When VW₃O₈ [Pmmm, #47] is calculated with r²SCAN, the V/N is 11 Å3/atom.
We ran EAM (force field) on NiCu₁₀Al₃ [P3m1, #156] and found that its V/N is 13 Å3/atom.
We ran PET-OMat-S (machine-learned potential) on Nb₂Co₃Ir [R3̄m, #166] and found that its C44 is 115.0 GPa, its Poisson's ratio (Voigt–Reuss–Hill average) is 0.295, its longitudinal sound velocity v_l (polycrystalline) is 5.758 km s⁻¹, its polycrystalline transverse sound velocity is 3.104 km s⁻¹ and its Debye temperature (elastic) is 432.4 K.
When HfSnTe₄ [P3̄m1, #164] is calculated with HSE12, the theoretical band gap is 0.0 eV.
When Hf₅SnN₈ [F4̄3m, #216] is calculated with PET-OMAD-S (machine-learned potential), the min. optical phonon freq. at Γ (imag. as negative) is 70.26 cm⁻¹.
When ZrCrSb [Pnma, #62] is calculated with PBEsol+SOC, the highest spin moment of any atom is 2.800 Bohr magnetons and the maximum on-site orbital magnetic moment (absolute value) is 0.003 Bohr magnetons.
In the lab, unstrained ZnTe (F-43m) shows a volume of 28.22 Å³/atom (diffraction). We ran r²SCAN on zinc telluride [P6₄22, #181] (ε_biax = -1% in the (101̄0) plane) and found that its V/N is 26 Å3/atom.
We ran r²SCAN on AgTlS₂ [Amm2, #38] and found that its density is 6.044 g/cm³, its mean nearest-neighbour (NN) spacing is 2.525 angstrom, its unit cell dimension a is 8.417 angstrom, its unit-cell parameter b is 8.376 angstrom, its c is 11.73 angstrom and its mean first-shell distance at the Tl site is 2.587 angstrom.
When Ge₇Se₆Te [C2/m, #12] is calculated with r²SCAN, the shortest Se nearest-neighbour distance is 2.734 angstrom and the longest Se–neighbour distance in the first coordination sphere is 2.937 angstrom.
When MgAg₂SnTe₃Se [Amm2, #38] (Cm ordering, 42% unlike pairs) is calculated with r²SCAN, the ΔE_f is -0.4 eV per atom.
When TeAsI [P2₁/m, #11] (+2.4% biaxial (100) strain at constant perpendicular cell length) is calculated with LDA (remark: doubtful), the effective mass of electrons is 0.24 m_e.
We ran GGA-PBEsol on Ca5PdCd4 [P4/mmm] and found that its bulk modulus K is 40 GPa.